First-principles data

ordered Hg$_{0.5}$Zn$_{0.5}$S (P3m1, No. 156) | PBEsol+D3(BJ) | directionally averaged hole effective mass (harmonic mean): 0.164 m₀
B2 RuTi | PBEsol | average volume per atom: 14.1 Å³/atom; vs expt.: volume 14.42 Å³/atom (diffraction)
rock-salt ScS (Fm-3m), +3% biaxial strain in the (111) plane | PBEsol | N(E) within ~0.2 eV of E$_{F}$: 0.504 states/eV per atom | ⟨v$_{F}$⟩: 7.344 10⁵ m/s | direction-averaged Drude plasma frequency: 6.518 eV | unscreened plasma energy in the basal plane: 6.484 eV | free-carrier plasma energy in the c direction: 6.585 eV | ρ × λ (directional average): 9.009 10⁻¹⁶ Ω m²
antiperovskite potassium auride oxide | PBE0@PBE | calculated VBM–CBM gap: 2.61 eV
fluorite-type PtGa2 (Fm-3m) | r2SCAN | average volume per atom: 17.4 Å³/atom; vs expt.: volume 17.21 Å³/atom (diffraction)
PbTiO$_{3}$ (lead(II) titanate) (P4mm, No. 99), at 8 GPa | PBEsol | ΔV/V$_{0}$: -6.966 %
HfZrC2 (P4/nmm), 2 + 2 superlattice | PBEsol | resistivity ρ at 300 K: 16.4 micro-ohm cm
ZrTa$_{2}$C$_{3}$ (P-3m1, No. 164) | PET-MAD-S 1.6 (machine-learned potential) | formation enthalpy: -0.86 eV/atom
NiSi2 (Fm-3m), at 8 GPa | PBEsol (remark: without LO-TO splitting) | highest-frequency Γ mode without LO–TO splitting: 360 cm⁻¹
TaW$_{3}$ (Cmmm, No. 65) | PBEsol | N(E) within ~0.2 eV of E$_{F}$: 0.383 states/eV per atom | ⟨v$_{F}$⟩: 7.543 10⁵ m/s | modulus of rigidity (Hill average): 131.8 GPa | E$_{VRH}$: 344.0 GPa | ν$_{H}$: 0.305 | polycrystalline longitudinal elastic wave velocity v$_{l}$: 4.990 km/s
RbBiS$_{2}$ (R-3m, No. 166), on the lattice of KBiS2 | LDA | calculated minimum direct band gap: 1.544 eV
elpasolite K$_{2}$NaInF$_{6}$ | CHGNet 0.3.0 (machine-learned potential) | average volume per atom: 16.6 Å³/atom